{"formula": "fct iron platinum", "xc": "HSE12s", "volume [Å³/atom]": 14.8, "experimental value": "volume 13.70 Å³/atom (diffraction)"}
{"formula": "CuInZr", "sg": "P6₃mc, No. 186", "xc": "HSE06 hybrid DFT", "elastic constant C33 [GPa]": 161.2, "elastic constant C44 [GPa]": 80.90, "Poisson's ratio (Hill average)": 0.242, "longitudinal speed of sound in a polycrystal [km/s]": 4.997, "transverse speed of sound in a polycrystal [km/s]": 2.916, "elastic Debye temperature [K]": 360.4}
{"formula": "B₂NP", "sg": "P-4m2, No. 115", "case": "(001) in-plane biaxial strain of -2%", "xc": "r2SCAN meta-GGA", "lowest optical phonon at the zone centre (negative if imaginary) [cm⁻¹]": 431.9, "mean lattice thermal conductivity at 300 K [W/(m K)]": 156.8, "lattice thermal conductivity across the c axis at 300 K [W/(m K)]": 157.1, "lattice thermal conductivity along the c axis at 300 K [W/(m K)]": 156.1, "mean lattice thermal conductivity at 300 K with a single isotope of each element [W/(m K)]": 168.2}
{"formula": "Mg₂S₃TeZn₂", "sg": "P3m1, No. 156", "xc": "mBEEF", "energy of formation [eV/atom]": -1.03}
{"formula": "InMg₂Pd₃", "sg": "P-3m1, No. 164", "xc": "r2SCAN meta-GGA", "energy of formation [eV/atom]": -0.71}
{"formula": "Cd5STe4", "sg": "R3m", "case": "+1.6% uniaxial strain along [1-100]", "xc": "r2SCAN meta-GGA", "energy relative to the unstrained cell [meV/atom]": 1.069, "uniaxial stress, positive in tension [GPa]": 0.654}
{"formula": "Pd₃Se₂", "sg": "R32, No. 155", "case": "P = 7.5 GPa", "xc": "PBEsol+SOC", "density of states within about 0.2 eV of the Fermi level [states/eV per atom]": 0.343}
{"formula": "NiPtSb₂", "sg": "P-3m1, No. 164", "xc": "SevenNet-0 (machine-learned potential)", "energy of formation [eV/atom]": -0.39}
{"formula": "B2 CoSc", "xc": "HSE06 hybrid DFT", "energy of formation [eV/atom]": -0.48}
{"formula": "M-yttrium tantalate", "sg": "C2/c, No. 15", "xc": "evGW0@r2SCAN", "calculated band gap [eV]": 6.27, "experimental value": "band gap 5.0 eV (transmittance)"}
{"formula": "TaMo3Ni2", "sg": "Fmm2", "xc": "EAM (force field)", "remark": "without LO-TO splitting", "top optical phonon [cm-1]": 334}
{"formula": "Al₃Ga₂N₅", "sg": "Imm2, No. 44", "case": "P = 15 GPa", "xc": "r2SCAN meta-GGA", "lowest optical phonon at the zone centre (negative if imaginary) [cm⁻¹]": 133.3, "mean lattice thermal conductivity at 300 K [W/(m K)]": 143.3, "mean lattice thermal conductivity at 300 K with a single isotope of each element [W/(m K)]": 153.8}